First-principles data

- 2H-SiC [P63mc], -1.2% uniaxial strain along [0001]: DFT (LDA) volume per atom 10 A^3/atom; vs expt.: unstrained SiC (P63mc): volume 10.34 Å³/atom (diffraction)
- cubic KTaO3: DFT (r2SCAN) volume per atom 13 A^3/atom; vs expt.: volume 12.69 Å³/atom (298 K, diffraction)
- MgZn2SSe2 [I-4m2]: DFT (PBEsol) volume per atom 22 A^3/atom
- titanium tantalum carbide (Ti2TaC3) [P-3m1]: optB86b-vdW volume per atom 10 A^3/atom
- Cu [Fm-3m]: vdW-DF-cx volume per atom 11 A^3/atom; vs expt.: volume 11.81 Å³/atom (diffraction)
- tetragonal Cr2B: DFT (LDA) volume per atom 9 A^3/atom; vs expt.: volume 9.67 Å³/atom (diffraction)
- GaAl2NP2 [P3m1], -2.25% biaxial strain in the (0001) plane: DFT (r2SCAN) volume per atom 16 A^3/atom
- Ru-Cu-Al compound RuCu2Al [Fm-3m]: DFT (r2SCAN) volume per atom 13 A^3/atom
- zirconium nickel silicide (ZrNi2Si2) [I4/mmm]: PET-OMAD-S (machine-learned potential) volume per atom 13 A^3/atom; vs expt.: volume 13.61 Å³/atom (diffraction)
- zinc-blende ZnS [F-43m], (001) in-plane biaxial strain of +1.5%: PET-OMat-S (machine-learned potential) volume per atom 20 A^3/atom; vs expt.: unstrained ZnS (F-43m): volume 20.51 Å³/atom (diffraction)
- Ti2NbC2N [I4mm]: DFT (r2SCAN) volume per atom 10 A^3/atom
- Zn-Cu compound ZnCu [R-3m]: DFT (PBEsol) volume per atom 12 A^3/atom; vs expt.: ZnCu (Pm-3m): volume 12.77 Å³/atom (diffraction)
- mercury bromide (HgBr2) [R-3m]: vdW-DF volume per atom 31 A^3/atom; vs expt.: HgBr2 (Cmc21): volume 32.73 Å³/atom (diffraction)
- NiAs-type NiBi: DFT (PBEsol) volume per atom 19 A^3/atom
- AlBAs2 [P-4m2]: PET-OMat-S+D3(BJ) (machine-learned potential) volume per atom 18 A^3/atom
- Fe2SeS3 [Pm]: DFT (PBE) volume per atom 14 A^3/atom